Calculated properties

* La3Bi2Te in Immm, neutral Te interstitial, 30-atom cell: HSE06 hybrid DFT N(E) within ~0.4 eV of EF 0.269 states/eV per atom
* CuPdCo8Ni in Cm: DFT (PBEsol) N(E) within ~0.4 eV of EF 1.026 states/eV per atom, spin polarisation near the Fermi level -64.22 %, largest atomic spin magnetic moment 1.728 μB, formation energy referenced to the C2/m phases of Pd2Co8Ni and Cu2Co8Ni -2.553 meV atom⁻¹
* Ni6CoCu2In6 in R-3: SOGGA11 (remark: doubtful: it includes the strain energy of another functional's geometry) E_f -0.02 eV/atom
* tetragonal Ba2Pt4NiGe3 in P-4m2, No. 115: r2SCAN+SOC N(E) within ~0.4 eV of EF 0.718 states/eV per atom
* Y5Si3 in P63/mcm, Li substituting for Si, 1 in 12: HSE12s N(E) within ~0.4 eV of EF 0.571 states/eV per atom
* tetragonal NbFeNiGa in I-4m2, No. 119, neutral Fe antisite on the Nb site, 32-atom cell: mBEEF (remark: doubtful: the cells may be in different spin or electronic states, so their differences needn't come from the stated change) N(E) within ~0.4 eV of EF 0.679 states/eV per atom, net magnetic moment of the simulation cell (spin only) 11.98 μB
* tetragonal Mg3BN3(110) surface in P4/mmm, No. 123, 6.5 Å film: DFT-LDA ionization energy 4.19 eV
* tetragonal Zr5RuFe4(101) surface in P4/mmm, No. 123, 12.4 Å film: DFT (PBEsol) surface energy 2.69 J/m²
* cubic Ba4FeBi3O12 in Im-3m, No. 229: PBEsol+DMFT highest long-lived on-site d-electron moment in the paramagnetic (PM) phase 4.384 μB, highest instantaneous on-site magnetic moment of the d electrons 4.460 μB
* monoclinic BiSAt in P21/m, No. 11: HISS computed max. energy gap near EF 2.100 eV, computed E_LUMO − E_HOMO 2.100 eV
* cubic V3Al2C in P4132, No. 213, Pb-on-Al substitution, 1 in 8: DFT-LDA (remark: doubtful: it includes the strain energy of another functional's geometry) substitutional energy 2.45 eV
* tetragonal Pd4Cu5(110) surface in I4/mmm, No. 139, 22.6 Å film: r2SCAN+rVV10 surface energy 2.02 J/m²
* hexagonal Mn12Cu11AuGa12 in P-62m, No. 189: DFT (PBEsol) unit-cell parameter a 7.126 angstrom, c-axis length 10.55 angstrom
* triclinic Mg5Rh4Ga2 in P-1, No. 2, neutral Rh vacancy (11-fold site), 33-atom cell: r2SCAN meta-GGA mean radial displacement of the defect's first coordination shell (positive outward) 0.014 angstrom, largest host-atom relaxation distance 0.417 angstrom
* orthorhombic MnAu2Sn6(001) surface in Immm, No. 71, 14.3 Å film: optB88-vdW magnetization M 0.25 μ_B/atom
* Cr3Ge in Pm-3n, Cd substituting for Ge, 1 in 8: optB88-vdW N(E) within ~0.4 eV of EF 0.766 states/eV per atom
* monoclinic Zr2Sn3S3Se7 in Cm, No. 8, nanosheet, 1 layer: HSE06+D3(BJ) computed band-gap energy 0.72 eV
* trigonal Mg3Y3RhCuZn in P3, No. 143, La-on-Y substitution, 1 in 9: DFT-LDA N(E) within ~0.4 eV of EF 0.787 states/eV per atom
* tetragonal ordered In0.6Ga0.4Sb(100) surface in I-4m2, No. 119, 4.5 Å film: optPBE-vdW electron affinity χ 4.19 eV
* BiSbTe3, neutral Te vacancy (next to 3 Bi and 3 Sb) in a sheet, 20-atom cell: r2SCAN meta-GGA (remark: doubtful) ionization energy 4.85 eV
* SrTa2O6 in C2/m: HSE06 hybrid DFT computed band-gap energy 5.32 eV; vs experimental value: SrTa2O6 (Pnma): band gap = 4.4 eV (powder, diffuse-reflection absorption spectroscopy)
* hexagonal Mo3Ru2Ni in P-6m2, No. 187: MACE-MPA-0 (machine-learned potential) (remark: without LO-TO splitting) ω_max(Γ) 174 1/cm
* ScTe in P4/nmm, (110) surface, 8.4 Å film: r2SCAN+SOC (remark: doubtful: it includes the strain energy of another functional's geometry) surface energy 0.42 J/m²
* trigonal La2PbI2 in P-3m1, No. 164, nanosheet, 1 layer: optB86b-vdW ionization energy 4.45 eV